Calculations on planar-constrained hexagonal h-AlN with 33.3% of the cations replaced by Yb (0 GPa, Al32Yb16N48 quasirandom supercell, single configuration) with LDA (remark: not checked against measurements) yield a cell parameter a of 3.471 angstrom and a cell length c of 4.417 angstrom.
With r2SCAN+rVV10, we obtain for the rutile polymorph of TiO2 ((001) epilayer, strain = 50% of the pseudomorphic value on RhO2, SG P42/mnm, ideal rutile axes a ≤ b) (remark: not checked against measurements) a lattice parameter along the a axis of 4.528 angstrom, a unit-cell dimension b of 4.528 angstrom, a unit-cell dimension c of 2.975 angstrom and a V/f.u. of 30.50 Å^3.
Calculations on lithium and boron co-doped zinc blende ZnO, 16.7 at.% Li and 16.7 at.% B on the cation sublattice (0 GPa, Zn32Li8B8O48 quasirandom supercell, single configuration) with GGA-PBEsol (remark: not checked against measurements) yield a cell parameter a of 4.402 angstrom.
With r²SCAN, we obtain for wurtzite AlN with B on 12.5% of the cation sites and Gd on 12.5% of the cation sites (stress-free, one quasi-random Al36B6Gd6N48 cell) (remark: not checked against measurements) a cell parameter a of 3.172 angstrom and a cell length c of 5.025 angstrom.
Calculations on La3Pd5Si in Imma (a < c < b) with r²SCAN yield a unit-cell edge length a of 7.491 angstrom, a unit cell dimension b of 13.202 angstrom and a cell length c of 7.670 angstrom.
Calculations on wurtzite GaN doped with 8.33% Sc on the cation sites ((0001) film, ε_xx = ε_yy = +2%, single SQS cell (Ga44Sc4N48)) with r2SCAN+rVV10 (remark: not checked against measurements) yield a cell parameter a of 3.270 angstrom and a cell length c of 5.124 angstrom.
Calculations on Sr-substituted polar orthorhombic Hf0.5Zr0.5O2 with Sr on 3.12% of cation sites and 1.56% of the O sites vacant to compensate it ((111) film, ε_xx = ε_yy = 0%, single SQS cell (Zr16Hf15SrO63)) with LDA (remark: not checked against measurements) yield a cell parameter a of 5.206 angstrom, a cell length b of 5.006 angstrom and a cell length c of 5.037 angstrom.
Calculations on wurtzite AlN doped with 33.3% Y on the cation sites ((0001) film, ε_xx = ε_yy = -1%, single SQS cell (Al32Y16N48)) with LDA (remark: not checked against measurements) yield a cell parameter a of 3.291 angstrom and a cell length c of 5.167 angstrom.
Calculations on wurtzite GaN with Zn on 4.17% of the cation sites and Sn on 4.17% of the cation sites (stress-free, one quasi-random Ga44Zn2Sn2N48 cell) with LDA (remark: not checked against measurements) yield a cell parameter a of 3.168 angstrom and a cell length c of 5.164 angstrom.
With r²SCAN, we obtain for Mg3Pd in P63cm a unit-cell edge length a of 7.952 angstrom and a cell length c of 8.405 angstrom. When Mg3Pd (P63cm) is measured, a = 7.987, c = 8.422 Å (293 K, diffraction).
Calculations on Ga-substituted polar orthorhombic Hf0.5Zr0.5O2 with Ga on 18.8% of cation sites and 4.69% of the O sites vacant to compensate it (0 GPa, Hf13Zr13Ga6O61 quasirandom supercell, single configuration) with r²SCAN (remark: not checked against measurements) yield a cell parameter a of 5.237 angstrom, a cell length b of 5.021 angstrom and a cell length c of 5.074 angstrom.
With GGA-PBEsol, we obtain for L12 PdCu3 in Pm-3m a unit-cell edge length a of 3.654 angstrom. As measured, it has a = 3.662 Å (α', ordered Cu3Au type).
Calculations on rutile TiO2 with 1 Ga for Ti and 1 Cl for O in 8 formula units (lowest arrangement found, stress-free, space group Cm, the ideal rutile cell's axes a ≤ b) with LDA (remark: not checked against measurements) yield a lattice parameter along the a axis of 4.632 angstrom, a unit-cell dimension b of 4.632 angstrom, a unit-cell dimension c of 2.953 angstrom, a V/f.u. of 31.63 Å^3 and a largest deviation of α, β or γ from 90° of 3.2 deg.
With LDA, we obtain for wurtzite AlN doped with 16.7% B on the cation sites ((0001) film, ε_xx = ε_yy = 0%, single SQS cell (Al40B8N48)) (remark: not checked against measurements) a cell parameter a of 3.002 angstrom and a cell length c of 4.811 angstrom.
Calculations on silicon-doped wurtzite Al0.75Sc0.25N (6.25% of the cation sites) with 2.08% compensating cation vacancies ((0001) film, ε_xx = ε_yy = 0%, single SQS cell (Al32Sc12Si3N48)) with GGA-PBEsol (remark: not checked against measurements) yield a cell parameter a of 3.218 angstrom and a cell length c of 4.986 angstrom.
With r2SCAN+rVV10, we obtain for Zr-doped anatase TiO2 (6 Zr replacing Ti per 8 f.u.) (single stress-free SQS cell, P-1, axes as in undistorted anatase, a ≤ b) (remark: not checked against measurements) a lattice parameter along the a axis of 3.942 angstrom, a unit-cell dimension b of 3.945 angstrom, a unit-cell dimension c of 10.425 angstrom, a V/f.u. of 40.53 Å^3 and a largest deviation of α, β or γ from 90° of 1.0 deg.
Calculations on wurtzite AlN doped with 8.33% Sc on the cation sites ((0001) film, ε_xx = ε_yy = -1%, single SQS cell (Al44Sc4N48)) with LDA (remark: not checked against measurements) yield a cell parameter a of 3.094 angstrom and a cell length c of 4.989 angstrom.
With HSE, we obtain for wurtzite-structure AlN alloyed with Sc at 25% cation-site occupancy, Sc atoms filling entire columns along c (no external stress, supercell composition Al36Sc12N48) a cell parameter a of 3.221 angstrom and a cell length c of 4.996 angstrom.
With LDA, we obtain for an anatase cell of 12 TiO2 units in which indium replaces 2 of the titanium atoms and 1 oxygen atom is missing (most stable configuration found, fully relaxed cell, P1 symmetry, ideal anatase axes with a ≤ b) (remark: not checked against measurements) a lattice parameter along the a axis of 3.736 angstrom, a unit-cell dimension b of 3.806 angstrom, a unit-cell dimension c of 9.912 angstrom, a V/f.u. of 35.23 Å^3 and a largest deviation of α, β or γ from 90° of 0.6 deg.
With LDA, we obtain for Ca+Ti co-substituted rocksalt GaN (cation-site fractions: 12.5% Ca, 12.5% Ti) (0 GPa, Ga36Ca6Ti6N48 quasirandom supercell, single configuration) (remark: not checked against measurements) a cell parameter a of 4.360 angstrom.
Calculations on Co-substituted polar orthorhombic ZrO2 with Co on 9.38% of cation sites and 4.69% of the O sites vacant to compensate it (0 GPa, Zr29Co3O61 quasirandom supercell, single configuration) with r²SCAN (remark: not checked against measurements) yield a cell parameter a of 5.252 angstrom, a cell length b of 5.062 angstrom and a cell length c of 5.119 angstrom.
With r2SCAN+rVV10, we obtain for the rutile polymorph of TiO2 ((101) film at +3% biaxial strain, space group P1, the ideal rutile cell's axes) (remark: not checked against measurements) a lattice parameter along the a axis of 4.669 angstrom, a unit-cell dimension b of 4.721 angstrom, a unit-cell dimension c of 2.935 angstrom, a V/f.u. of 32.32 Å^3 and a largest deviation of α, β or γ from 90° of 2.3 deg.
With r²SCAN, we obtain for D022 Al3Hf in I4/mmm (Strukturbericht D0_22) a unit-cell edge length a of 3.922 angstrom and a cell length c of 8.8561 angstrom. In experiments on it, a = 3.893, c = 8.925 Å (D022).
Calculations on Li2Ca2Ta3O10 in I4/mmm with r²SCAN yield a unit-cell edge length a of 3.950 angstrom and a cell length c of 26.151 angstrom. Measurements on it find a = 3.893, c = 26.591 Å (Ruddlesden-Popper n = 3).
With r²SCAN, we obtain for NaCl-type GaN with Lu substituting 4.17% of the cations (0 GPa, Ga46Lu2N48 quasirandom supercell, single configuration) (remark: not checked against measurements) a cell parameter a of 4.247 angstrom.
Calculations on polar orthorhombic (Pca21) ZrO2 with Sr on 3.12% of the cation sites and compensating vacancies on 1.56% of the O sites ((111) film at 0% biaxial strain, one quasi-random Zr31SrO63 cell) with GGA-PBEsol (remark: not checked against measurements) yield a cell parameter a of 5.266 angstrom, a cell length b of 5.057 angstrom and a cell length c of 5.093 angstrom.
Calculations on NaCl-type Ga0.75Sc0.25N with Al substituting 16.7% of the cations (0 GPa, Ga28Sc12Al8N48 quasirandom supercell, single configuration) with r2SCAN+rVV10 yield a cell parameter a of 4.264 angstrom.
Calculations on wurtzite GaN with Ca on 25% of the cation sites and Hf on 25% of the cation sites (stress-free, one quasi-random Ga24Ca12Hf12N48 cell) with LDA (remark: not checked against measurements) yield a cell parameter a of 3.418 angstrom and a cell length c of 5.225 angstrom.
Calculations on Mg-substituted polar orthorhombic Hf0.5Zr0.5O2 with Mg on 3.12% of cation sites and 1.56% of the O sites vacant to compensate it ((001) film, ε_xx = ε_yy = -2%, single SQS cell (Zr16Hf15MgO63)) with r²SCAN (remark: not checked against measurements) yield a cell parameter a of 5.153 angstrom, a cell length b of 4.948 angstrom and a cell length c of 5.154 angstrom.
With GGA-PBEsol, we obtain for BaPdAs in P-6m2 (remark: without dispersion, so weakly bound layers or chains may lie too far apart) a unit-cell edge length a of 4.311 angstrom and a cell length c of 4.710 angstrom.
With GGA-PBEsol, we obtain for perovskite-type CaTiO3 ((001) epitaxial film at a biaxial misfit strain of +1%, P1 phase, pseudocubic axes chosen so that a ≤ b) (remark: not checked against measurements) a lattice parameter along the a axis of 3.842 angstrom, a unit-cell dimension b of 3.842 angstrom, a unit-cell dimension c of 3.783 angstrom, a V/f.u. of 55.82 Å^3, an average bond angle at the anions bridging octahedra of 153.8 deg and a largest deviation of α, β or γ from 90° of 1.1 deg.
With r²SCAN, we obtain for wurtzite Al0.83Sc0.17N doped with 2.08% La on the cation sites (0 GPa, Al39Sc8LaN48 quasirandom supercell, single configuration) (remark: not checked against measurements) a cell parameter a of 3.198 angstrom and a cell length c of 5.049 angstrom.